Computed values

Compound; Symmetry; System; Functional; Remark; Result; expt.
monoclinic lanthanum bismuth oxide LaBiO4; C2/c; -; GW (G0W0@PBEsol); -; computed minimum vertical band gap 2.544 eV; -
orthorhombic indium gallium aluminum phosphide InGaAl2P4; Amm2; -0.5% biaxial strain in the (001) plane; PBEsol on HSE06 bands + SOC; -; "direction-averaged μ_e at room temperature 247.5 cm² V⁻¹ s⁻¹; average electron mobility in the strained plane at room temperature 199.4 cm² V⁻¹ s⁻¹; mobility of electrons along the normal to the strained plane at room temperature 343.8 cm² V⁻¹ s⁻¹; μ_h (300 K, directional average) 233.8 cm² V⁻¹ s⁻¹; average hole mobility in the strained plane at room temperature 260.6 cm² V⁻¹ s⁻¹; hole mobility μ_⊥ at room temperature (perpendicular to the strain plane) 180.3 cm² V⁻¹ s⁻¹"; -
cubic intermetallic MgHfPtZn; F-43m; +0.75% biaxial strain in the (001) plane; optB86b-vdW; -; "electronic density of states near the Fermi level (within about 0.2 eV) 0.464 states/eV per atom; mean carrier speed at the Fermi energy 4.334 10⁵ m/s; energy difference ΔE with respect to the unstrained lattice 0.574 meV atom⁻¹; mean in-plane stress σ_∥ (positive = tensile) 0.796 GPa"; -
tetragonal silver cadmium gallium sulfide AgCd2GaS4; I-42m; -; LDA; -; "reciprocal of the direction-averaged inverse hole effective mass 0.322 m₀; G_H 20.41 GPa; E_VRH 55.84 GPa; elastic stiffness constant C11 87.42 GPa; elastic stiffness constant C12 63.69 GPa; elastic stiffness constant C13 62.07 GPa"; -
orthorhombic indium aluminum nitride InAlN2; Pmm2; -; r2SCAN+D4; -; computed minimum vertical band gap 1.317 eV; Al0.5In0.5N (alloy, wurtzite, P63mc): optical gap = 2.56 eV (film, sputtered on sapphire, degenerate n-type 10^20-10^21 cm-3, Burstein-Moss shifted)
monoclinic ZnIn2Te2Se2; C2; -; PBEsol+U; -; m_e* 0.10 m₀; -
orthorhombic intermetallic La2PtCu; Amm2; -3.6% biaxial strain in the (100) plane; mBEEF; -; average volume per atom 24.0 Å³/atom; -
monoclinic intermetallic Ba4PtPd; C2/m; -; HSE06; -; computed bandgap 0.00 eV; -
tetragonal cadmium mercury zinc sulfide Cd2Hg2ZnS5; I-4m2; -1.5% biaxial strain in the (001) plane, other dimensions held; HSE06; without LO-TO splitting; highest-frequency Γ mode without LO–TO splitting 311 cm-1; -
rhombohedral Si2Se3; R-3m; on the lattice of Ge2Se3; r2SCAN+rVV10; without LO-TO splitting; highest-frequency Γ mode without LO–TO splitting 380 cm-1; -
half-Heusler titanium cobalt antimonide; F-43m; +1.5% biaxial strain in the (001) plane, other dimensions held; r2SCAN; -; "energy difference ΔE with respect to the unstrained lattice 7.716 meV atom⁻¹; mean in-plane stress σ_∥ (positive = tensile) 5.255 GPa"; -
monoclinic YScLu4Ta2O14; C2/m; -; r2SCAN; -; "reciprocal of the direction-averaged inverse hole effective mass 1.708 m₀; largest normal-mode wavenumber at the simulation cell's Brillouin-zone center 910.3 cm-1"; -
trigonal Al3As2Sb; P3m1; -; LDA; -; "reciprocal of the direction-averaged inverse hole effective mass 0.217 m₀; G_H 38.34 GPa; E_VRH 96.50 GPa; elastic stiffness constant C11 124.0 GPa; elastic stiffness constant C12 40.50 GPa"; -
rhombohedral barium calcium fluoride BaCaF2; R-3m; +1.6% uniaxial strain along [11-20], other dimensions held; r2SCAN; -; lowest Γ-point phonon frequency excluding acoustic modes (imaginary reported as negative) 107.4 cm-1; -
alpha-tin monosulfide; Pnma; -2.25% uniaxial strain along [010]; HSE06; -; computed bandgap 1.22 eV; unstrained SnS (Pnma): band gap = 1.08 eV (300 K, optical absorption)
Sc5Nb2O12; C2/m; on the lattice of La5Nb2O12; BEEF-vdW; doubtful: a missing or small moment may come from starting with too little spin, or none; electronic density of states near the Fermi level (within about 0.4 eV) 0.131 states/eV per atom; -
cubic BaNbO3; -; -; r2SCAN; -; average volume per atom 13.8 Å³/atom; volume = 13.18 Å³/atom (diffraction)
cubic intermetallic Ta3In; Pm-3n; at 6 GPa; r2SCAN; -; average volume per atom 18.0 Å³/atom; -
CoCu2In2; P3m1; on the lattice of CoAu2In2; PBEsol+DMFT; -; "largest persistent d-electron local moment in the paramagnet 0.855 μ_B; maximum equal-time d-shell moment 1.567 μ_B; mass enhancement factor 2.020"; -
tetragonal intermetallic CaLu2Au3; P4/mmm; -; PBEsol; -; "ρλ figure of merit for basal-plane transport 10.83 10⁻¹⁶ Ω m²; ρ × λ parallel to the c axis 16.54 10⁻¹⁶ Ω m²; Voigt-Reuss-Hill Poisson ratio ν_VRH 0.357; polycrystalline longitudinal elastic wave velocity v_l 3.060 km/s; transverse elastic wave velocity in the polycrystal 1.444 km/s; elastic Debye temperature θ_D 173.5 K"; -
rhombohedral cadmium mercury zinc sulfide CdHgZn2S4; R3m; -4.5% uniaxial strain along [11-20]; r2SCAN; -; average volume per atom 22.1 Å³/atom; -
rhombohedral Ga2CO; R-3m; -; r2SCAN50; -; computed bandgap 2.94 eV; -
CoPd3Ni8; C2/m; -; r2SCAN; -; average volume per atom 11.8 Å³/atom; -
rhombohedral intermetallic Pt2Cu3; R-3m; -; MACE-MPA-0 (machine-learned potential); without LO-TO splitting; highest-frequency Γ mode without LO–TO splitting 235 cm-1; -